Calculations on V$_{2}$AlB$_{2}$ (Cmmm) (spin-unpolarized) with r²SCAN yield a D$_{calc}$ of 4.92 g/cm³, an E$_{coh}$ per atom of 5.69 eV per atom and a density of states at the Fermi energy of 0.968 per eV per atom. Calculations on cobalt trifluoride (Pnma) with a study of an altermagnet's splitting in HSE06 (with r2SCAN+U's k-mesh correction) yield an average altermagnetic splitting ⟨ΔE⟩ from HSE06 of 0.012 eV. With r2SCAN+D4, we obtain for NbBr$_{2}$Cl$_{2}$ (Immm) a D$_{calc}$ of 3.92 g/cm³ and a ΔE vs. competing phases of -9 meV atom⁻¹. Calculations on PdMoF$_{6}$ (R$\bar{3}$) with r2SCAN+U yield a theoretical minimum direct band gap of 1.73 eV. With HSE, we obtain for LiMg$_{2}$AgC$_{6}$ (Cm) a theoretical minimum direct band gap of 3.71 eV. With r²SCAN, we obtain for LiLu$_{2}$RuO$_{6}$ (P2$_{1}$/c) a formation energy per atom of -2.69 eV per atom. With r2SCAN+U, we obtain for KY$_{2}$FeO$_{5}$ (Immm) a theoretical minimum direct band gap of 2.49 eV. Calculations on Li3AlP2 (I-42d) with r²SCAN yield a formation energy per atom of -0.85 eV per atom. With r²SCAN, we obtain for ScNiGa$_{2}$ (Cmcm) a D$_{calc}$ of 6.60 g/cm³, a ΔE vs. competing phases of -49 meV atom⁻¹, an E$_{coh}$ per atom of 4.28 eV per atom and a density of states at the Fermi energy of 0.37 per eV per atom. Calculations on Al$_{3}$PS$_{3}$ (Cm) (start: r²SCAN) with G₀W₀@r2SCAN yield a smallest vertical quasi-particle gap at the G₀W₀ level with an r²SCAN reference of 3.08 eV and a r2SCAN-based G0W0 direct–fundamental gap difference of 0.02 eV. Calculations on ScZrN$_{2}$ (P4/mmm) with r²SCAN yield a D$_{calc}$ of 5.83 g/cm³, an E$_{coh}$ per atom of 6.93 eV per atom and a density of states at the Fermi energy of 0.213 per eV per atom. Calculations on manganese(II) sulfide (P$\bar{3}$m1) with GGA-PBE yield a volume per atom of 23.4 Å^3/atom. Experiment gives MnS (F-43m) a volume of 21.95 Å³/atom (diffraction). Calculations on InPO$_{4}$·H$_{2}$O (P$\bar{1}$) with r²SCAN yield a D$_{calc}$ of 4.07 g/cm³, a ΔE vs. competing phases of -3 meV atom⁻¹ and an E$_{coh}$ per atom of 4.60 eV per atom. As measured, it has a density of 4.088 g/cm³ (triclinic, calculated from X-ray cell). Calculations on Sc$_{2}$V$_{7}$O$_{10}$ (P$\bar{1}$) with r2SCAN+U yield a volume per atom of 10.6 Å^3/atom. Calculations on TiS (P-6m2) with GGA-PBE yield a magnetization M of 0.00 μB per atom. Calculations on KCuMnO$_{3}$ (C2/c) with r²SCAN yield a largest altermagnetic splitting between spin-up and spin-down bands of 0.67 eV, a mean altermagnetic band splitting of 0.169 eV and an altermagnetic (AM) stabilisation energy ΔE = min(E$_{non}$-AM) − min(E$_{AM}$) of 40.2 meV per magnetic atom.